Crystal	Symmetry	System	Method	Remark	Result	lab value
Mo2S2SeTe	-	sheet	r2SCAN	-	mean distance to the nearest neighbour 2.475 Å; height between the outermost atoms 3.519 Å; lattice constant a 3.309 Å; lattice constant b 5.704 Å; mean distance from the Mo site to its 6 nearest neighbours 2.519 Å	-
orthorhombic tridymite (SiO2)	C2221, #20	uniaxially strained by -2% along [100]	HSE06	-	electron effective mass 0.54 electron masses	SiO2 (amorphous): electron mass = 0.5 m_e (film, tunnelling effective mass, thermally grown thin oxide, Fowler-Nordheim tunnelling)
ZrS3	Cmcm, #63	pressurized to 4.5 GPa	optB86b-vdW	doubtful	hole mass (harmonic mean over directions) 1.405 m_e	ZrS3 (P21/m) at ambient pressure: hole mass = 0.49 m_e (along a, nano-ARPES)
Ta3W3Cr2	Immm	-	HSE06	-	density of states within about 0.2 eV of the Fermi level 0.425 states/eV per atom	-